PbSnO3 (lead metastannate) (P4mm), under 4 GPa
functional: HSE06
theoretical electronic band gap: 3.03 eV
observed: PbSnO3 (Fd-3m) at ambient pressure: band gap 2.8 eV (powder, UV-vis diffuse reflectance)

MgCdZn2Se4 (Amm2)
functional: PBE
theoretical electronic band gap: 1.51 eV

TiSnS4 (I-4), +3% uniaxial strain along [001], other dimensions held
functional: HSE03
theoretical electronic band gap: 1.64 eV

Ti2Mo2CN (I-4m2), at 12 GPa
functional: r2SCAN
theoretical electronic band gap: 0.00 eV

K2WOF4 (Cmcm)
functional: PBE
theoretical electronic band gap: 0.56 eV

ordered InSe0.75S0.25 (P3m1)
functional: PBE0@PBE
theoretical electronic band gap: 1.69 eV

ordered W0.75Mo0.25Se2 (P-6m2), with the lattice vectors of W3MoS8
functional: HSE06@PBE
theoretical electronic band gap: 0.98 eV

Cs2TlBiF6 (Fm-3m)
functional: PW91
theoretical electronic band gap: 3.14 eV

TaNbC2 (P-6), +0.8% biaxial strain in the (0001) plane
functional: PBEsol
theoretical electronic band gap: 0.00 eV

MnGa (P213)
functional: LDA
theoretical electronic band gap: 0.00 eV

V2MoRu (Fm-3m)
functional: SCAN
theoretical electronic band gap: 0.00 eV

InGaAsSb (P3m1), biaxially strained by +1% in the (0001) plane
functional: LDA+SOC
theoretical electronic band gap: 0.00 eV

Ru2Ni5Ge2Si2 (P3m1)
functional: LDA
theoretical electronic band gap: 0.00 eV

AuBiO2 (P4mm)
functional: PBE+U+D3
theoretical electronic band gap: 0.00 eV

ordered ZnS0.5Se0.5 (P-4m2)
functional: PBEsol
theoretical electronic band gap: 1.55 eV

Mg2OsH6 (Fm-3m), biaxially strained by +1% in the (111) plane
functional: HSE06@PBE
theoretical electronic band gap: 4.59 eV